First-principles data

Task: estimate the PET-OMat-S (machine-learned potential) result for ZrPd6In in P4/mmm.
Answer: bulk modulus 151 GPa

Task: estimate the DFT-PBEsol result for TaNbWMo in I4/mmm, No. 139.
Answer: computed band gap 0.00 eV

Task: estimate the SevenNet-0 (machine-learned potential) result for Ruddlesden-Popper Rb3Cd2Cl7.
Answer: lowest optical phonon at the zone centre (negative if imaginary) 22.56 cm⁻¹

Task: estimate the DFT (LDA) result for CsPdCl3 in C2/m, No. 12.
Answer: lowest optical phonon at the zone centre (negative if imaginary) 32.10 cm⁻¹

Task: estimate the r2SCAN+D3(BJ) result for IrSnSe4 in C2/m (+0.8% biaxial strain in the (100) plane).
Answer: volume 23.4 Å³ per atom

Q: What does DFT (r2SCAN) give for TaNb3Au2 in Amm2?
A: The density of states within about 0.2 eV of the Fermi level is 0.616 states/eV per atom.

Q: What does B1WC give for RuAsS in P2_1/c, No. 14 (fixed RuAsSe cell)?
A: The computed band gap is 1.69 eV.
When unstrained RuAsS (arsenopyrite type, P21/c) is measured, the optical gap is 1.2 eV (298 K, approximate, diffuse reflectance).

Q: What does hybrid DFT (HSE06) give for AlPdAu6 in I4/mmm?
A: The formation energy is -0.24 eV per atom.

Q: What does DFT (r2SCAN) give for Ta3WMo2 in P4/mmm, No. 123?
A: The resistivity from phonons at 300 K (in the basal plane) is 5.634 μΩ cm, the resistivity from phonons at 300 K (along c) is 7.058 μΩ cm, the electron-phonon coupling constant λ is 0.337 and the electrons' mean free path at 300 K is 13.13 nm.

Task: estimate the DFT-PBEsol result for ScInAl2N4 in P2/m.
Answer: shear modulus (Hill average) 146.6 GPa, Young's modulus (Hill average) 360.7 GPa, Poisson's ratio (Hill average) 0.231, longitudinal speed of sound in a polycrystal 8.682 km/s and transverse speed of sound in a polycrystal 5.137 km/s

Task: estimate the hybrid DFT (HSE06) result for Sr4PbO5 in I4, No. 79.
Answer: lattice constant a 8.139 Å, lattice constant c 5.221 Å, density 6.123 g/cm³ and mean distance to the nearest neighbour 2.457 Å

Task: estimate the HSE12s result for Cs2RhClBr5 in I4mm, No. 107.
Answer: largest spin moment on one atom 0.796 μB

Q: What does DFT (r2SCAN) give for Mn2Fe2Ni in I4mm, No. 107 (under uniaxial strain of -0.5% in the [001] direction) (remark: without LO-TO splitting)?
A: The highest zone-center phonon is 303 cm⁻¹.

Q: What does PET-OMat-S (machine-learned potential) give for Cu2ZnSnS4 in I-42m?
A: The volume is 20.3 Å³ per atom.
Experimentally, Cu2ZnSnS4 (I-4) has a volume of 20.02 Å³/atom (293 K, diffraction).

Q: What does SevenNet-0 (machine-learned potential) give for FeIrRhGe in F-43m, No. 216?
A: The volume is 14.0 Å³ per atom.

Task: estimate the rVV10 result for rhombohedral Sb2Te3 (remark: without LO-TO splitting).
Answer: highest zone-center phonon 155 cm⁻¹
As measured, Sb2Te3 (R-3m) has a highest zone-centre phonon of 165 cm⁻¹ (rhombohedral, Raman spectroscopy).

Q: What does HSEsol give for Si5C in P3m1, No. 156 (6 GPa)?
A: The computed band gap is 0.00 eV.

Task: estimate the hybrid DFT (HSE06) result for Ba4Hg2BiAsSb2 in Pm.
Answer: elastic Debye temperature 135.0 K

Task: estimate the r2SCAN+D3(BJ) result for Te2Se in R3m, No. 160 (1.5 GPa).
Answer: volume 29.4 Å³ per atom

Q: What does GFN1-xTB (tight binding) give for AgCu2I4 in P-42m, No. 111 ((001) in-plane biaxial strain of -1.2%)?
A: The volume is 32.9 Å³ per atom.

Task: estimate the PET-OMAD-S (machine-learned potential) result for Ti2InAlC in P4/mmm, No. 123.
Answer: elastic constant C44 77.57 GPa, Poisson's ratio (Hill average) 0.276, longitudinal speed of sound in a polycrystal 6.461 km/s, transverse speed of sound in a polycrystal 3.597 km/s and elastic Debye temperature 489.1 K

Q: What does SevenNet-l3i5 (machine-learned potential) give for KClF6 in R-3, No. 148 (under uniaxial strain of +1.5% in the [11-20] direction) (remark: doubtful)?
A: The volume is 15.0 Å³ per atom.

Task: estimate the HSE06+BSE result for MgHgS2 in R-3m, No. 166 (under biaxial strain of +1% in the (0001) plane, other dimensions fixed).
Answer: refractive index at 589 nm with excitons 2.692

Q: What does SevenNet-0 (machine-learned potential) give for TaNbAsP3 in P1?
A: The volume is 16.7 Å³ per atom.

Task: estimate the DFT-PBEsol result for MgBi2O6 in C2/m, No. 12.
Answer: mean distance from the Bi site to its 5 nearest neighbours 2.123 Å

Task: estimate the DFT (LDA) result for MgTl2SiSe4 in I-42m (+2% biaxial strain in the (001) plane).
Answer: volume 25.2 Å³ per atom

Q: What does PET-OMat-S (machine-learned potential) give for Pt6AgSb in Fm-3m, No. 225?
A: The shear modulus (Hill average) is 36.66 GPa, the Young's modulus (Hill average) is 103.3 GPa, the elastic constant C11 is 214.6 GPa, the elastic constant C12 is 177.3 GPa, the elastic constant C44 is 57.45 GPa and the Poisson's ratio (Hill average) is 0.409.

Q: What does r2SCAN+rVV10 give for PbSn4O9 in C2, No. 5?
A: The formation energy is -1.65 eV per atom.

Q: What does HISS give for Pb2HfZrO6 in P1, No. 1 (remark: without LO-TO splitting)?
A: The highest zone-center phonon is 811 cm⁻¹.

Q: What does r2SCAN+SOC give for W3Mo3Rh2 in P-4m2, No. 115?
A: The formation energy is 0.15 eV per atom.

Task: estimate the DFT (r2SCAN) result for FeZn in Pm-3m, No. 221.
Answer: density of states within about 0.2 eV of the Fermi level 0.528 states/eV per atom, mean Fermi velocity 5.371 10⁵ m/s, spin polarisation near the Fermi level -50.09 % and largest spin moment on one atom 2.930 μB

Task: estimate the hybrid DFT (HSE06) result for HfVC in Fmmm, No. 69 (remark: without LO-TO splitting).
Answer: highest zone-center phonon 615 cm⁻¹